r2SCAN meta-GGA predicts that PbRhO3 (space group Fd-3m) has a net moment of 0.00 μB/atom.
r2SCAN meta-GGA gives YTiN (space group C2) (remark: the magnetic order is undecided) a largest atomic moment of 0.13 μB, a magnetisation of 0.06 T and a size of the spin polarisation at Fermi level of 9 %.
r2SCAN+rVV10 gives Pt3GeSe5 (space group R-3m) a density of 9.47 g/cm³, an energy above competing phases of 128 meV/atom, a cohesive energy of 4.37 eV/atom and a states at Fermi level of 0.49 per eV per atom.
r2SCAN meta-GGA predicts that a (510)-oriented FeSi surface (space group C2/m) has a surface energy of 1.85 J/m2.
r2SCAN meta-GGA predicts that ScIn3O3 (space group P31m) has an energy of formation of -1.93 eV/atom.
When BaCeO3 (Pnma) is measured, the optical gap is 4.1 eV (at an unstated temperature, by optical absorption spectroscopy). r2SCAN meta-GGA predicts that rhombohedral BaCeO3 has a calculated band gap of 2.52 eV.
r2SCAN meta-GGA predicts that a (02-21)-oriented Fe8Al surface (space group R-3) has a work function of 3.99 eV.
r2SCAN meta-GGA gives Ti2BC (space group Pmma) a volume of 10.6 Å³/atom.
r2SCAN meta-GGA predicts that CdGa6GeAs8 (space group Imm2) has a calculated band gap of 0.00 eV.
r2SCAN meta-GGA predicts that Ba3Ru2P4 (space group C2/c) has an energy of formation of -1.13 eV/atom.
PET-OMat, harmonic, on a structure that the potential relaxed and DFT didn't gives LaCr3 (space group I4/mmm) a lowest optical phonon at Γ (negative if imaginary) by a learned potential of 10 cm⁻¹, a highest phonon at Γ without the LO shift by a learned potential of 348 cm⁻¹, a lowest phonon among the waves that double the cell (negative if imaginary) by a learned potential of 5 cm⁻¹, a most imaginary phonon (negative, or 0 if there is none) by a learned potential of 0 cm⁻¹, a top of the phonon spectrum by a learned potential of 348 cm⁻¹ and a mean phonon frequency by a learned potential of 197 cm⁻¹.
r2SCAN meta-GGA predicts that Nb10V14GaSn7H2 (space group Pmmm) has an energy of formation of -0.17 eV/atom.
HSE06 hybrid DFT predicts that CaCuCoF7 (space group C2/c) has a calculated band gap of 3.00 eV.
r2SCAN meta-GGA gives MgAlGeN3 (space group I-42d) a volume of 11.2 Å³/atom.
r2SCAN linear response gives LaOsO4 (space group P2_1/c) a magnon bandwidth by linear response of 166 meV, a Curie-Weiss temperature by linear response of -668 K, a magnon speed by linear response of 70.6 km/s and a mean-field Néel temperature by linear response of 731 K.
r2SCAN meta-GGA gives Zr3O (space group R-3) an energy of formation of -1.50 eV/atom.